* SiGe5N8 (Pm): CHGNet 0.3.0 (machine-learned potential) volume 12.4 Å³/atom
* ordered Sn0.25Si0.25Ge0.5 (P-4m2): optB88-vdW volume 26.3 Å³/atom
* CuCoMo6 (Pm-3): MS2 volume 14.3 Å³/atom
* SnHfTl4F12 (P-3m1): r2SCAN+rVV10 volume 16.4 Å³/atom
* Ga3AlB4N4P4 (P-6m2): PBE+D3(BJ) volume 14.7 Å³/atom
* Sn5SSe2Te2 (Imm2), +3% biaxial strain in the (100) plane: PBEsol volume 28.8 Å³/atom
* AlIn3AsSb3 (R3m): PET-OMat-S (machine-learned potential) volume 26.3 Å³/atom
* SrGeCO (P3m1): PBEsol volume 18.6 Å³/atom
* ordered GeSe0.25Te0.75 (C2/m), at 4 GPa: PBEsol volume 23.1 Å³/atom
* Ge3Sb4 (Fd-3m): r2SCAN volume 28.5 Å³/atom
* AgSb3 (Pm-3m): PBE volume 25.6 Å³/atom
* Sn2GeTe3 (P-3m1), -1.2% uniaxial strain along [1-100]: LDA volume 28.2 Å³/atom
* Y2C2N4O (C2/c): MACE-MPA-0 (machine-learned potential) volume 12.6 Å³/atom
* FeSe (P4/nmm), -1.5% uniaxial strain along [110]: optB88-vdW (remark: doubtful) volume 18.1 Å³/atom; vs lab value: unstrained FeSe (P4/nmm): volume 19.65 Å³/atom (293 K, diffraction)
* Cd3Ca2As3 (P4mm): r2SCAN volume 23.3 Å³/atom
* Ir3Ti3GeSi2 (P-62m), at 12 GPa: PBEsol volume 13.9 Å³/atom
* HfSnO4 (P2/c): r2SCAN volume 12.0 Å³/atom
* WMo3S7Se (P3m1), -3% uniaxial strain along [1-100]: GFN1-xTB (tight binding) (remark: doubtful: it relaxed to a cell whose proportions differ from the given one's by over 8%) volume 17.4 Å³/atom
* Ga2PN (P-4m2): r2SCAN volume 15.4 Å³/atom
* L12 Al3Lu: PBEsol volume 18.1 Å³/atom
* GaInSeTe (R3m), +1.2% biaxial strain in the (0001) plane: RPBE+D3 volume 31.2 Å³/atom
* Mo2W5C7 (Cm): PBE volume 10.5 Å³/atom
* Zr2Ca3S4Te3 (I4mm): MACE-MPA-0 (machine-learned potential) volume 29.6 Å³/atom
* ordered In0.8Ga0.2P (Imm2), -1.2% uniaxial strain along [001]: r2SCAN volume 24.5 Å³/atom
* CuInI4 (P2/m), at 1.5 GPa: r2SCAN+D3(BJ) volume 31.2 Å³/atom
* ScAl2GaO6 (R3): MACE-MPA-0 (machine-learned potential) volume 9.8 Å³/atom
* MgY2GeS6 (P-6m2): PET-MAD-S 1.6 (machine-learned potential) volume 23.5 Å³/atom
* orthorhombic iron tetraboride: PET-OMAD-S (machine-learned potential) volume 7.0 Å³/atom; vs lab value: volume 7.28 Å³/atom (diffraction)
* SnSrLi2S4 (I-42m), +1.2% uniaxial strain along [100]: PBEsol volume 21.7 Å³/atom; vs lab value: unstrained SnSrLi2S4 (I-42m): volume 21.94 Å³/atom (296 K, diffraction)
* HfO2 (P-3m1): LDA volume 13.5 Å³/atom; vs lab value: HfO2 (P21/c): volume 11.53 Å³/atom (diffraction)
* Os4YSb12 (Im-3): PET-OMAD-S (machine-learned potential) volume 23.6 Å³/atom
* NbN (Fm-3m): PBEsol volume 10.4 Å³/atom; vs lab value: volume 10.50 Å³/atom (diffraction)